First-principles data

LDA run on cubic Al₂CoRu in Fm-3m finished: mean Fermi velocity = 4.516 10⁵ m/s
LDA run on rhombohedral Al₂Ga₃As₄Sb in R3m finished: formation energy = -0.3 eV per atom
PBE run on tapiolite-(Mn) (Ta₂MnO₆) finished: net magnetic moment = 0.6 μB per atom
r2SCAN+D3(BJ) run on monoclinic Mo₃WS₆Se₂ in Pm, +0.5% uniaxial strain along [010] finished: calculated band gap = 1.0 eV
PET-OMAD-S (machine-learned potential) run on alpha-Pt₂Si, -1% biaxial strain in the (001) plane finished: lowest optical phonon at the zone centre (negative if imaginary) = 148.8 cm⁻¹
LDA run on Te-I, +3.6% biaxial strain in the (0001) plane, other dimensions held finished: lowest optical phonon at the zone centre (negative if imaginary) = 82.77 cm⁻¹
PBEsol run on PtTe₂, free-standing 2D crystal finished: hole mass (harmonic mean over directions) = 0.458 m_e
LDA run on orthorhombic ZrHfAs₄ in Pmn2₁, +3% biaxial strain in the (100) plane, other dimensions held finished: density of states within about 0.4 eV of the Fermi level = 0.177 states/eV per atom, energy relative to the unstrained cell = 28.62 meV/atom, mean in-plane stress, positive in tension = 8.091 GPa
WC run on zincblende ZnO (remark: without LO-TO splitting) finished: highest zone-center phonon frequency = 386 cm⁻¹ [measured: ZnO (P63mc): highest zone-centre phonon 551.7 cm⁻¹ (single crystal, 10 K, inelastic neutron scattering)]
PBEsol run on ZrHfS2Se2, sheet, on the lattice of ZrPtS2Se2 finished: ionization potential = 5.7 eV
optB86b-vdW run on SrZrNi4P4 in C2/m, -0.5% biaxial strain in the (100) plane finished: density of states within about 0.2 eV of the Fermi level = 0.322 states/eV per atom
PW91 run on WC-type NbN finished: volume = 11 Å³ per atom [measured: volume 10.44 Å³/atom (diffraction)]
PET-OMAD-S+D3(BJ) (machine-learned potential) run on trigonal GaIn₂ScN₄ in P3m1, at 10 GPa finished: volume = 13 Å³ per atom
PBEsol run on Sc2O2S in P63/mmc finished: static dielectric constant = 17
PBE run on orthorhombic In₄Ni in Ccce, +2% biaxial strain in the (001) plane finished: lattice constant a = 6.387 Å, lattice constant b = 12.44 Å, lattice constant c = 6.182 Å, density = 7.003 g/cm³, mean distance to the nearest neighbour = 2.727 Å, shortest distance from In to its first shell of neighbours = 2.727 Å
LDA run on trigonal BiCa₂Cl in P3m1 (remark: doubtful) finished: hole mass (harmonic mean over directions) = 0.659 m_e